{"formula": "Al₃Fe₄Ge", "sg": "Im3̄m", "xc": "HSE06 hybrid DFT", "calculated energy band gap [eV]": 0.00}
{"formula": "ordered MgSe₀.₅Te₀.₅", "sg": "P3m1", "case": "external pressure of 6 GPa", "xc": "GGA-PBEsol", "calculated energy band gap [eV]": 1.98}
{"formula": "CHf₂Sn MAX phase", "sg": "P6₃/mmc", "case": "+6.75% [11̄00]/[0001] shear strain", "xc": "HSE06 hybrid DFT", "calculated energy band gap [eV]": 0.00}
{"formula": "A15 IrTi₃", "experiment": "band gap 0 eV (A15, a metal, no gap)", "xc": "HSE12s", "calculated energy band gap [eV]": 0.00}
{"formula": "AsGaIn₂N₂", "sg": "P3m1", "xc": "r²SCAN+rVV10", "calculated energy band gap [eV]": 0.00}
{"formula": "N₂NbZr", "sg": "P6̄", "xc": "HISS", "calculated energy band gap [eV]": 0.00}
{"formula": "Pd₅Ta", "sg": "Cmmm", "case": "+0.8% isotropic strain within the (010) plane", "xc": "HSE12s+SOC", "calculated energy band gap [eV]": 0.00}
{"formula": "AlCsH₂", "sg": "Cmcm", "xc": "HSE06 hybrid DFT", "calculated energy band gap [eV]": 1.41}
{"formula": "AlCoCuW", "sg": "P4mm", "xc": "HSE06 hybrid DFT", "calculated energy band gap [eV]": 0.00}
{"formula": "Fe₃N₂", "sg": "I4/mmm", "xc": "GGA-PBEsol", "remark": "not the ground state", "calculated energy band gap [eV]": 0.00}
{"formula": "In4PAsSb2", "sg": "Pmm2", "case": "at 6 GPa", "xc": "r²SCAN+D3(BJ)", "calculated energy band gap [eV]": 0.57}
{"formula": "BaGa₃Rh₂", "sg": "P6/mmm", "xc": "HSE06 hybrid DFT", "calculated energy band gap [eV]": 0.00}
{"formula": "Br₂Se₂Zr", "sg": "C2/m", "xc": "r²SCAN+rVV10", "calculated energy band gap [eV]": 1.47}
{"formula": "Ag3Al5", "sg": "Amm2", "xc": "HISS", "calculated energy band gap [eV]": 0.00}
{"formula": "Sc3YO6", "sg": "R-3", "xc": "HSE06 hybrid DFT", "calculated energy band gap [eV]": 5.93}
{"formula": "cubic rhenium trioxide", "sg": "Pm3̄m", "experiment": "band gap 0 eV (a metal, no gap)", "xc": "vdW-DF", "calculated energy band gap [eV]": 0.00}
{"formula": "AgAuGa₄", "sg": "P4/mmm", "xc": "GGA-PBEsol", "calculated energy band gap [eV]": 0.00}
{"formula": "RuTi₃", "sg": "P4/mmm", "xc": "DFT-LDA", "calculated energy band gap [eV]": 0.00}
{"formula": "C₂HfMo₃N₂", "sg": "P3̄m1", "case": "at the lattice parameters of NbMo₃C₂N₂", "xc": "GGA-PBEsol", "calculated energy band gap [eV]": 0.00}
{"formula": "ZrHfZn4", "sg": "F-43m", "case": "on the lattice of ZrTiZn4", "xc": "SCAN+rVV10", "calculated energy band gap [eV]": 0.00}
{"formula": "Ba₃O₄Pt", "sg": "I4/mmm", "xc": "HSE06 hybrid DFT", "calculated energy band gap [eV]": 2.97}
{"formula": "L12 Pd₃Sn", "case": "+1% isotropic strain within the (110) plane", "xc": "DFT-LDA", "calculated energy band gap [eV]": 0.00}
{"formula": "BaPdSb₂", "sg": "Cmcm", "xc": "vdW-DF-cx", "calculated energy band gap [eV]": 0.00}
{"formula": "As₃PSe₆", "sg": "Pm", "xc": "HSE06+D3(BJ)", "calculated energy band gap [eV]": 0.40}
{"formula": "AsGaIn₂P₂", "sg": "I4̄m2", "xc": "GGA-PBEsol", "calculated energy band gap [eV]": 0.38}
{"formula": "AlAs₃Ga₃Sb", "sg": "Amm2", "xc": "SCAN+rVV10", "calculated energy band gap [eV]": 0.42}
{"formula": "CuRuTi₂", "sg": "Fm3̄m", "xc": "HSE06 hybrid DFT", "calculated energy band gap [eV]": 0.00}
{"formula": "Hg₄SSe₂Te", "sg": "P4/mmm", "xc": "HSE06 hybrid DFT", "calculated energy band gap [eV]": 0.00}
{"formula": "Ba₂CoO₂Se₂Zn", "sg": "P3m1", "case": "at the lattice parameters of Sr₂CoZnO₂Se₂", "xc": "HLE17", "calculated energy band gap [eV]": 1.35}
{"formula": "zircon-type scandium vanadate", "case": "external pressure of 8 GPa", "experiment": "ScVO4 (I41/amd) at ambient pressure: optical gap 3.49 eV (77 K, lowest band of the luminescence excitation spectrum)", "xc": "GLLB-SC", "calculated energy band gap [eV]": 4.73}
{"formula": "B2 cobalt aluminide", "sg": "Pm3̄m", "case": "+2.4% [110]/[001] shear strain", "experiment": "unstrained CoAl (Pm-3m): band gap 0 eV (metallic, no gap)", "xc": "HSE06 hybrid DFT", "calculated energy band gap [eV]": 0.00}
{"formula": "ordered Zn₀.₅Hg₀.₅Te", "sg": "P3m1", "case": "-1.5% isotropic strain within the (112̄0) plane", "xc": "HSE06 hybrid DFT", "calculated energy band gap [eV]": 0.75}